{"formula": "Mg3Ni4Al8", "sg": "Fm-3m", "xc": "PBEsol", "mean atomic volume [Å³/atom]": 14.4}
{"formula": "CrO2Cl2", "sg": "Fdd2", "xc": "PBE", "mean atomic volume [Å³/atom]": 31.2}
{"formula": "NaTlTe2", "sg": "I4/mcm", "xc": "HSEsol", "mean atomic volume [Å³/atom]": 30.6}
{"formula": "Cs4RbGdTe4", "sg": "No. 23", "xc": "PBE", "mean atomic volume [Å³/atom]": 57.9}
{"formula": "Fe3TiO6", "sg": "No. 1", "xc": "r2SCAN+U", "mean atomic volume [Å³/atom]": 10.6}
{"formula": "V2P (divanadium phosphide)", "sg": "No. 59", "xc": "r2SCAN", "mean atomic volume [Å³/atom]": 12.7}
{"formula": "NiZrF6", "sg": "No. 225", "xc": "r2SCAN", "mean atomic volume [Å³/atom]": 16.0}
{"formula": "FeSeBr", "sg": "No. 31", "xc": "r2SCAN+rVV10", "mean atomic volume [Å³/atom]": 26.7}
{"formula": "CrMnGaC", "sg": "R3m", "xc": "PBE", "mean atomic volume [Å³/atom]": 11.2}
{"formula": "MgWO4 (magnesium tungstate)", "sg": "No. 63", "xc": "r2SCAN", "mean atomic volume [Å³/atom]": 13.2, "experiment": "MgWO4 (P2/c): volume 10.98 Å³/atom (diffraction)"}
{"formula": "Lu2Rh14In3", "sg": "R-3m", "xc": "r2SCAN", "mean atomic volume [Å³/atom]": 16.5}
{"formula": "LuHfTaO6", "sg": "No. 33", "xc": "r2SCAN", "mean atomic volume [Å³/atom]": 12.2}
{"formula": "EuTl2", "sg": "No. 194", "xc": "r2SCAN", "mean atomic volume [Å³/atom]": 30.0, "experiment": "volume 29.14 Å³/atom (diffraction)"}
{"formula": "CuZn2AlS4", "sg": "No. 82", "xc": "PBE", "mean atomic volume [Å³/atom]": 19.5}
{"formula": "Cu2Cr2B2O11", "sg": "No. 12", "xc": "PBE", "mean atomic volume [Å³/atom]": 15.1}
{"formula": "ZnFeO2", "sg": "No. 43", "xc": "r2SCAN+U+rVV10", "mean atomic volume [Å³/atom]": 12.0}